NaSb in F-43m by PBE+D3(BJ) -> cell volume per atom 40.2 Å^3/atom; vs experiment: NaSb (P21/c): volume 29.80 Å³/atom (diffraction)
SbVN2Cl2, sheet by MS2 -> electronic DOS in a window of about ±0.2 eV centered on the Fermi energy 0.364 states/eV per atom
hcp Mg in P63/mmc, (11-20)-plane biaxial strain: -3.6% by rVV10 -> cell volume per atom 21.7 Å^3/atom; vs experiment: unstrained Mg (P63/mmc): volume 23.79 Å³/atom (diffraction)
MgZnGe2Sb4 in I-4 by MACE-MPA-0 (machine-learned potential) -> lowest zone-center optical phonon frequency (negative if imaginary) 36.03 cm^-1
TaMoN2 in P3m1 by PBEsol -> electronic DOS in a window of about ±0.2 eV centered on the Fermi energy 0.320 states/eV per atom
TaWC2 in P4/mmm by r2SCAN -> cell volume per atom 10.8 Å^3/atom
YScGa4N6 in Cm by r2SCAN -> cell volume per atom 12.8 Å^3/atom
ZnHgBr4, sheet, both in-plane lattice constants changed by +3.6% by PBEsol -> mean nearest-neighbor separation 2.671 Å, distance between the outermost atomic planes 2.936 Å, minimum distance from Zn to its nearest neighbors 2.617 Å, maximum distance from Zn to its first-shell neighbors 2.678 Å
Zn2GaAl3O8 in Cm, uniaxial [010] strain of +1% by PBEsol -> lattice constant a 17.11 Å, lattice parameter b 3.121 Å, lattice parameter c 5.322 Å, calculated density 4.812 g/cm³, mean nearest-neighbor separation 1.903 Å, minimum distance from Zn to its nearest neighbors 1.946 Å
SiC7 in P-43m, (001)-plane biaxial strain: +1.6% by PBE -> cell volume per atom 7.1 Å^3/atom
Zn2Al3InSe8 in C2 by PET-MAD-S 1.6 (machine-learned potential) (remark: without LO-TO splitting) -> ω_max(Γ) 380 cm^-1
YSc3Ga2N6 in Pmm2 by PBE -> electron effective mass m* 0.38 m0